First-principles data

ordered GeS0.5Se0.5 in P21/m
functional: HSE06@PBE
computed minimum direct energy gap: 1.682 eV
observed: GeS0.5Se0.5 (alloy, Pnma): smallest direct gap 1.38 eV (polarised absorption and photoreflectance)

SnZrS4 in P2/m, free-standing 2D crystal, number of layers: 2
functional: PBE+D3(BJ)
computed minimum direct energy gap: 0.919 eV

AlGaAsSb in P3m1, (11-20) surface plane, 8.4-Å-thick slab
functional: DFT (PBEsol)
computed minimum direct energy gap: 1.230 eV

MoSeTe in Pm
functional: HSE06 hybrid DFT
computed minimum direct energy gap: 1.581 eV

NbCuO3 in C2/m
functional: rev-vdW-DF2
computed minimum direct energy gap: 1.155 eV
observed: NbCuO3 (Pc): band gap 1.57 eV (powder, diffuse reflectance)

ordered Hf0.5Ti0.5O2 in I-4m2, (1 0 0) surface plane, 7.8-Å-thick slab
functional: PBEsol+U
computed minimum direct energy gap: 3.542 eV

B2 muriate of potash, (1 1 0) surface plane, 16.3-Å-thick slab
functional: HSE06@PBE
computed minimum direct energy gap: 5.482 eV
observed: bulk KCl (Fm-3m): band gap 8.7 eV (single crystal, direct)

β-gallium sesquioxide in C2/m, (1 0 0) surface plane, 12.1-Å-thick slab
functional: PBE+D3
computed minimum direct energy gap: 1.994 eV
observed: bulk Ga2O3 (β, C2/m): smallest direct gap 4.9 eV (ARPES)

ordered WS0.5Se1.5 in Pmn21, free-standing 2D crystal, number of layers: 3
functional: HSE06@PBE
computed minimum direct energy gap: 1.564 eV

ordered SnSe0.75S1.25 in Cm, free-standing 2D crystal, number of layers: 2
functional: PBE+D3(BJ)
computed minimum direct energy gap: 0.988 eV
observed: bulk SnSe0.75S1.25 (alloy, P-3m1): optical gap 1.71 eV (300 K, piezoreflectance)

SnPbTe2 in P4/mmm
functional: HSE06 hybrid DFT
computed minimum direct energy gap: 0.345 eV

B4 magnesium monoxide
functional: HSE06 hybrid DFT
computed minimum direct energy gap: 5.082 eV
observed: MgO (magnesia, Fm-3m): band gap 7.8 eV